Calculated properties

* Sr3Au4Al2 [C2/m]: DFT-r2SCAN E_f -0.74 eV atom⁻¹
* La6IrCo [R-3, No. 148]: vdW-DF-C09 computed VBM–CBM gap 0.00 eV
* CaTl3 [Pm-3m], (311) surface, 4.3 Å film: DFT-PBEsol DOS near E_F (about ±0.2 eV) 0.860 states/eV per atom
* Ta2VO6 [C2/m]: DFT-HSE06 mean atomic volume 12.6 Å³/atom [measured: Ta2VO6 (P42/mnm): volume = 11.05 Å³/atom (diffraction)]
* Ti4Fe5Al [P4/mmm]: DFT-HSE06 DOS near E_F (about ±0.2 eV) 0.202 states/eV per atom
* RbKScSbTe4 [P2/m]: PET-OMAD-S+D3(BJ) (machine-learned potential) mean atomic volume 32.1 Å³/atom
* Ru2Co3Ni5Ag6 [P1, No. 1]: DFT-r2SCAN (remark: doubtful) mean atomic volume 13.7 Å³/atom
* Sc3Zr [P63/mmc], (0001) surface, 5.1 Å film: r²SCAN+D3(BJ)-ATM surface energy 1.49 J/m2
* Cu5Zn4In [P4/mmm, No. 123]: DFT-r2SCAN (remark: doubtful: the k-mesh, or the interpolation on it, may be too coarse) unit-cell parameter a 2.998 Å, c-axis length 14.76 Å
* (010)-oriented YSbS3 surface [P21/m, No. 11], film 10.1 angstroms in thickness: vdW-DF3-opt1 (remark: doubtful: it includes the strain energy of another functional's geometry) surface energy 0.62 J/m2
* Ba2La2ZnW2O12 [R-3, No. 148], substitutional Nb impurity at the W site, 1 in every 4 substituted: BEEF-vdW (remark: doubtful: it includes the strain energy of another functional's geometry) substitution energy 0.37 eV
* (10-10)-oriented Ta4W5 surface [P-3m1, No. 164], film 11.7 angstroms in thickness: DFT-HSE06 DOS near E_F (about ±0.2 eV) 0.638 states/eV per atom
* YZn2Al2 [I4/mmm, No. 139]: DFT-HSE06 DOS near E_F (about ±0.4 eV) 0.224 states/eV per atom
* (100)-oriented Cu2Ge3O8 surface [C2/m, No. 12], film 14.4 angstroms in thickness: mBEEF (remark: not the ground state) maximum spin magnetic moment on a single atom 0.708 μB
* Hf2FeIr2CoGa2 [P-4m2, No. 115], neutral Co vacancy, 32-atom cell, chemical potentials of the pure elements: N12 (remark: doubtful: it includes the strain energy of another functional's geometry) formation energy E_f 0.78 eV
* (101)-oriented NbNi2Zn3 surface [P4/mmm, No. 123], film 10.9 angstroms in thickness: r²SCAN-L workfunction 4.44 eV
* B1 AgCl: HISS computed largest E_g near the Fermi energy 3.147 eV, computed energy of the lowest unoccupied state relative to the highest occupied state 3.147 eV [measured: band gap = 3.2 eV (rock-salt, 300 K, indirect)]
* (101)-oriented CsRu2As2 surface [I4/mmm, No. 139], film 11.6 angstroms in thickness: r²SCAN+D3(BJ)-ATM surface energy 1.24 J/m2
* (11-20)-oriented NaLiO2 surface [P63/mmc, No. 194], film 8.2 angstroms in thickness: r²SCAN+D4 surface energy 0.91 J/m2
* Al6P3As2Sb [Cm, No. 8]: DFT-r2SCAN unit-cell parameter a 13.28 Å, lattice constant b 4.001 Å, c-axis length 11.32 Å
* TaNbN2 [P-62m, No. 189]: PET-OMat-S (machine-learned potential) (remark: without LO-TO splitting) top zone-centre optical mode 648 cm-1
* NbWSe4 [Cm, No. 8]: r²SCAN+D3(BJ) DOS near E_F (about ±0.4 eV) 0.395 states/eV per atom
* Y4SiGeS2 [I-4m2, No. 119]: DFT-r2SCAN DOS near E_F (about ±0.4 eV) 0.200 states/eV per atom
* MgHf12In3 [P4/mmm, No. 123]: r²SCAN+SOC DOS near E_F (about ±0.4 eV) 0.828 states/eV per atom